Computed values

Mo<sub>4</sub>HfSe<sub>10</sub> in P-3m1, on the lattice of HfSn4Se10 by rVV10 (remark: doubtful: two programs disagree under rVV10) -> net spin moment 0.54 μ_B/atom
ordered Ga<sub>0.75</sub>Al<sub>0.25</sub>Sb<sub>0.75</sub>As<sub>0.25</sub> in Pm by HISS -> calculated minimum direct band gap 0.563 eV
PbZr<sub>2</sub>GeS<sub>6</sub>Se<sub>2</sub> in Cm, at 1.5 GPa by r²SCAN+D3(BJ) -> volume per atom 22.5 Å³ per atom
BAl<sub>2</sub>PAs<sub>2</sub> in I-4m2 by PET-MAD-S 1.6 (machine-learned potential) -> lowest zone-center optical phonon frequency (negative if imaginary) 123.0 cm⁻¹
ordered Ba<sub>0.5</sub>Sr<sub>0.5</sub>SO<sub>4</sub> in R-3 by DFT-PBEsol -> ΔE<sub>f</sub> -2.32 eV atom⁻¹
Al2CO in I-42d by DFT-PBEsol -> ΔE<sub>f</sub> -1.25 eV atom⁻¹
CuAgBa<sub>2</sub> in R3m, -3% biaxial strain in the (11-20) plane, other dimensions held by HISS -> D(E) averaged from about 0.2 eV below to about 0.2 eV above E<sub>F</sub> 0.607 states/eV per atom, mean carrier speed at the Fermi energy 4.308 10⁵ m/s, elastic strain energy 8.477 meV atom⁻¹, direction-averaged in-plane stress σ<sub>ip</sub> (positive for tension) -1.200 GPa
RhLi<sub>3</sub>O<sub>4</sub> in Cmmm, +1% biaxial strain in the (010) plane by DFT-HSE06 -> unit-cell edge length a 5.977 angstrom, b-axis lattice constant 7.868 angstrom, lattice parameter c 3.010 angstrom, D<sub>calc</sub> 4.405 g/cm³, mean NN distance 1.940 angstrom, smallest first-neighbour distance of lithium 1.973 angstrom
ThLi<sub>2</sub>Rb<sub>2</sub>O<sub>4</sub> in C2/m by SevenNet-l3i5 (machine-learned potential) -> ΔE<sub>f</sub> -2.28 eV atom⁻¹
BiCu<sub>2</sub>LiS<sub>4</sub> in I-42m, +0.75% biaxial strain in the (001) plane by DFT-PBEsol (remark: without LO-TO splitting) -> highest optical phonon frequency at Γ 410 cm⁻¹
ordered Ga<sub>0.25</sub>Al<sub>0.75</sub>P<sub>0.5</sub>Sb<sub>0.5</sub> in R3m by r²SCAN+rVV10 (remark: doubtful: it includes the strain energy of another functional's geometry) -> ΔE<sub>f</sub> -0.34 eV atom⁻¹
LaPtSbO6 in P312, -0.8% biaxial strain in the (0001) plane by DFT-PBEsol -> static k value 13.7
GaNbO4 in I-4m2 by M06-SX -> calculated band-gap energy 3.75 eV
NbSe<sub>2</sub>Br<sub>2</sub> in P-1 by r²SCAN+D3(BJ)-ATM -> volume per atom 26.4 Å³ per atom; vs expt.: volume = 26.08 Å³/atom (293 K, diffraction)
ZnTlNaS<sub>2</sub> in C2/m by PET-OMAD-S+D3(BJ) (machine-learned potential) -> volume per atom 21.7 Å³ per atom
Ga<sub>3</sub>NO<sub>3</sub> in R-3m by HISS -> calculated minimum direct band gap 4.379 eV